Computed values

Formula; Space group; System; Functional; Remark; CBM depth below vacuum [eV]; expt.
Ge₂Si₃; C2/m, #12; (001) surface, d_slab = 5.4 Å, hydrogen termination; DFT-LDA; -; 3.32; -
zincblende MgSe; F4̄3m, #216; (110) surface, film thickness 10.5 Å; DFT (PBEsol); -; 3.53; -
Pb₃SnO₄; Pm, #6; 2D sheet, 1-layer; r2SCAN meta-GGA; doubtful; 2.54; -
CdHgZnTe3; Imm2; (010) surface, 6.7 Å film; r2SCAN meta-GGA; -; 3.77; -
chalcopyrite AgGaSe₂; -; (110) surface, film thickness 6.3 Å; r2SCAN meta-GGA; -; 4.04; -
zincblende GaSb; F4̄3m, #216; (110) surface, film thickness 8.8 Å; DFT (PBE); -; 4.02; electron affinity = 4.06 eV (single crystal, (110) face, photoelectric threshold minus gap)
CuPt-ordered GaAlAs₂; R3m, #160; (112̄0) surface, film thickness 4.1 Å; HSE06@PBE; -; 3.41; -
H-LaBO₃; P2₁/m, #11; (010) surface, film thickness 10.3 Å; PW91; -; 2.59; -
hexagonal CdTe; -; (101̄0) surface, film thickness 7.9 Å; MS2; -; 3.79; CdTe (cubic, F-43m): electron affinity = 4.28 eV
zincblende ZnSe; -; (110) surface, film thickness 12.2 Å; DFT (PBEsol); -; 3.96; electron affinity = 4.12 eV ((110) face, photoemission ionisation energy minus band gap)
SnGeN₂; Ima2, #46; (010) surface, film thickness 7.7 Å; optB88-vdW; -; 3.72; -
Cr₂SOBr₂; -; 2D sheet; rev-vdW-DF2; doubtful; 5.44; -
SrSbBr; Fdd2, #43; (100) surface, film thickness 4.9 Å; DFT (PBEsol); doubtful: the cells may differ in a second way, such as a distortion that only some of them made, so their differences needn't come from the stated change; 3.68; -
CaCl₂; Fm3̄m, #225; (110) surface, film thickness 9.4 Å; DFT-LDA; -; 2.04; -
γ-GaSe; R3m; sheet, 2 layers; rev-vdW-DF2; -; 4.32; GaSe (phase not stated): electron affinity = 3.35 eV
ScAlN₂; R3̄m, #166; (112̄0) surface, film thickness 9.2 Å; DFT (PBE); -; 2.81; -
Pb₂SSe; R3̄m, #166; (112̄0) surface, film thickness 8.5 Å; DFT (PBE); -; 3.45; -
Ga₂TeSe; P3m1, #156; 2D sheet, 2 layers thick; r2SCAN meta-GGA; doubtful; 4.39; -
CO₂; P3₂21, #154; (0001) surface, film thickness 7.7 Å; DFT (PBE); -; 3.85; -
Na2SeO4; Fddd; (010) surface, 7.8 Å film; r2SCAN meta-GGA; -; 3.11; -
BaTeO₃; P2₁/m, #11; (001) surface, film thickness 13.5 Å; DFT-LDA; -; 2.69; -
HfTiO₄; P2₁2₁2, #18; (010) surface, film thickness 7.6 Å; DFT (PBE); -; 3.82; -
baddeleyite-type HfO₂; -; (010) surface, film thickness 7.7 Å; revPBE; -; 1.69; HfO2 (phase not stated): electron affinity = 2.7 eV
Al₂SeS; -; 2D sheet; DFT (PBE); doubtful; 3.94; -
InGaAlP₃; Cm, #8; (010) surface, film thickness 6.0 Å; PBE0@PBE; -; 4.26; -
In₂SeS; -; 2D sheet; DFT (PBEsol); doubtful; 4.35; -
GaAlPSb; R3m; (11-20) surface, 4.1 Å film; DFT (PBEsol); -; 4.30; -
Al₅PAs₄; Imm2, #44; (100) surface, film thickness 4.0 Å; r2SCAN meta-GGA; -; 3.64; -
GeO2; -; (001) film, about 9 Å thick, with S for the outermost O; HSE06 hybrid DFT; -; 5.03; -
c-Na₃PS₄; -; (001) surface, film thickness 10.4 Å; DFT (PBEsol); -; 3.26; -
Bi₂Sb₄Se₆Te₃; C2/m, #12; 2D sheet, 2 layers thick; r2SCAN meta-GGA; -; 4.66; -
WMoSe₄; Pmmn, #59; 2D sheet, 4 layers thick; HSE06 hybrid DFT; -; 3.85; -